Calculated properties

| Crystal | Symmetry | Case | Theory | Remark | Result | lab value |
|---|---|---|---|---|---|---|
| Cd<sub>3</sub>Se<sub>4</sub>Te<sub>4</sub>Zn<sub>5</sub> | #160 | - | r²SCAN | - | heat of formation -0.63 eV per atom | - |
| intermetallic NiAu<sub>2</sub>Sn<sub>4</sub> | #166 | - | GGA-PBEsol | - | DOS near E<sub>F</sub> (about ±0.2 eV) 0.446 states/eV per atom | - |
| aluminum oxide AlO | #44 | - | GGA-PBEsol | - | transverse sound velocity v<sub>t</sub> of the polycrystalline aggregate 4.125 km s⁻¹; θ<sub>D</sub> from elastic constants 562.3 K | - |
| W2GaC | R-3m | on the lattice of Nb2GaC | HSE | - | calculated band gap E<sub>g</sub> 0.00 eV | - |
| rubidium thallium arsenide Rb<sub>2</sub>TlAs | #38 | lattice fixed to that of Cs<sub>2</sub>TlAs | GGA-PBEsol | - | compression modulus 9 GPa | - |
| C<sub>2</sub>H<sub>8</sub>N<sub>2</sub> | #14 | - | HSE06+D3 | - | calculated direct band gap 5.793 eV | - |
| Hf3Si3N8 | R3 | +1.5% biaxial strain in the (0001) plane | GGA-PBEsol | - | ε<sub>⊥</sub> (normal to the (0001) plane) -0.684 % | - |
| GeHfN<sub>2</sub>O | #9 | - | GGA-PBEsol | doubtful | direction-averaged hole mass m<sub>h</sub> (harmonic mean) 2.881 m_e | - |
| MoO2 | Pa-3 | on the lattice of RuO2 | r²SCAN | - | mean NN distance 1.982 angstrom; mean bond length between the Mo site and its 6 nearest neighbours 1.982 angstrom | - |
| Ag<sub>2</sub>BaCu<sub>2</sub>EuGe<sub>4</sub> | #21 | uniaxially strained by -1% along [001] | CHGNet 0.3.0 (machine-learned potential) | - | E<sub>strain</sub> 0.146 meV per atom; stress along the uniaxial loading direction (positive for tension) -0.208 GPa | - |
| intermetallic MnCo<sub>7</sub> | #229 | - | GGA-PBEsol | - | heat of formation 0.10 eV per atom | - |
| CuGa<sub>2</sub>PSe<sub>2</sub> | #119 | - | PET-OMAD-S (machine-learned potential) | - | G<sub>Hill</sub> 33.39 GPa; Hill Young's modulus E<sub>H</sub> 86.74 GPa; stiffness matrix element C11 122.5 GPa; stiffness matrix element C12 35.32 GPa; stiffness matrix element C13 57.78 GPa; stiffness matrix element C33 99.95 GPa | - |
| C<sub>3</sub>S<sub>2</sub>Ti<sub>6</sub> | #12 | (100) in-plane biaxial strain of +1% | r²SCAN | - | largest C–ligand distance in the first coordination shell 2.174 angstrom; ε<sub>⊥</sub> (normal to the (100) plane) -0.696 % | - |
| tantalum oxide Ta<sub>3</sub>O<sub>8</sub> | #51 | ε = +1.5% along [010], all other strain components zero | DFT-LDA | - | DOS near E<sub>F</sub> (about ±0.4 eV) 0.409 states/eV per atom | - |
| tin manganese oxide SnMnO<sub>4</sub> | #14 | - | LMBJ | - | magnetic moment per atom 0.00 μB/atom | - |
| intermetallic Mg<sub>2</sub>Pd<sub>2</sub>Ga | #71 | - | GGA-PBEsol | - | DOS near E<sub>F</sub> (about ±0.2 eV) 0.362 states/eV per atom | - |
| C8H22N2O20 | P-1 | at 4.5 GPa | HLE17 | - | calculated direct band gap 3.648 eV | C8H22N2O20 (P-1) at ambient pressure: optical gap = 4.01 eV |
| In4SbAs3Sn4S4 | R3m | - | GGA-PBEsol | - | DOS near E<sub>F</sub> (about ±0.4 eV) 0.132 states/eV per atom | - |
| C<sub>3</sub>H<sub>6</sub>CrN<sub>2</sub>O<sub>6</sub> | #11 | (001) in-plane biaxial strain of -2.25% | r²SCAN+rVV10 | - | lattice constant a 7.316 angstrom; b 6.206 angstrom; unit cell dimension c 8.148 angstrom; crystallographic density D<sub>x</sub> 2.088 g/cm3; mean NN distance 1.194 angstrom; shortest Cr nearest-neighbour distance 1.562 angstrom | - |
| intermetallic Co<sub>4</sub>Pt<sub>5</sub> | #139 | - | rVV10 | doubtful: it includes the strain energy of another functional's geometry | heat of formation 0.01 eV per atom | - |
| calcium niobium oxide Ca<sub>2</sub>NbO<sub>3</sub> | #12 | - | GGA-PBEsol | doubtful: it relaxed to a cell whose proportions differ from the given one's by over 8% | heat of formation -2.49 eV per atom | - |
| O<sub>2</sub>S | #4 | - | HSE06+D3 | - | calculated band gap E<sub>g</sub> 4.42 eV | - |
| magnesium zinc telluride MgZn<sub>2</sub>Te<sub>3</sub> | #164 | - | GGA-PBEsol | - | heat of formation -0.36 eV per atom | - |
| intermetallic CoCu<sub>3</sub>Sn<sub>4</sub> | #164 | - | r²SCAN | - | DOS near E<sub>F</sub> (about ±0.2 eV) 0.391 states/eV per atom; G<sub>Hill</sub> 41.42 GPa; Hill Young's modulus E<sub>H</sub> 109.2 GPa; stiffness matrix element C11 140.6 GPa; stiffness matrix element C12 90.21 GPa; stiffness matrix element C13 70.75 GPa | - |
| Bi4Te4SeS | P2/m | ε_[010] = -1.5%, uniaxial | HSE06+D3 | - | calculated direct band gap 0.772 eV; E<sub>strain</sub> 1.481 meV per atom; stress along the uniaxial loading direction (positive for tension) -0.974 GPa | - |
| Bi2O2S | Pnnm | - | rMGGAC | - | calculated direct band gap 1.889 eV | - |
| intermetallic CaScAu | #189 | - | r²SCAN-L | doubtful: it includes the strain energy of another functional's geometry | heat of formation -0.34 eV per atom | - |
| yttrium phosphide YP | #225 | - | HSE | - | mean atomic volume 22.7 Å3/atom | volume = 22.57 Å³/atom (diffraction) |
| Zn3HgS4 | Pmm2 | - | HSE | - | crystallographic density D<sub>x</sub> 5.115 g/cm3; mean NN distance 2.374 angstrom; lattice constant a 3.906 angstrom; b 7.853 angstrom; unit cell dimension c 5.556 angstrom; mean bond length between the Zn site and its 4 nearest neighbours 2.359 angstrom | - |
| HfTi3Mo2Ge4 | Amm2 | - | GGA-PBEsol | - | mean atomic volume 15.8 Å3/atom | - |
| hafnium tungsten vanadium carbide HfWV<sub>2</sub>C<sub>4</sub> | #12 | - | HSE | - | mean atomic volume 10.0 Å3/atom | - |
| Z-phase CrNTa | #129 | - | r²SCAN | - | stiffness matrix element C33 516.8 GPa; stiffness matrix element C44 139.8 GPa; Poisson's ratio (Voigt–Reuss–Hill average) 0.255; longitudinal sound speed in the polycrystalline material 6.788 km s⁻¹; transverse sound velocity v<sub>t</sub> of the polycrystalline aggregate 3.891 km s⁻¹; θ<sub>D</sub> from elastic constants 577.8 K | - |